Q: What does PBEsol give for 3C-SiC (F-43m) (-2% [001] uniaxial strain) (remark: without LO-TO splitting)?
A: The ω_max(Γ) is 797 cm^-1.
Measurements on unstrained SiC (3C (zinc blende), F-43m) find a highest zone-centre phonon of 797.5 cm⁻¹ (292 K, FTIR reflectance).

Task: estimate the PBEsol result for LiGaAs (P6_3/mmc) (remark: without LO-TO splitting).
Answer: ω_max(Γ) 370 cm^-1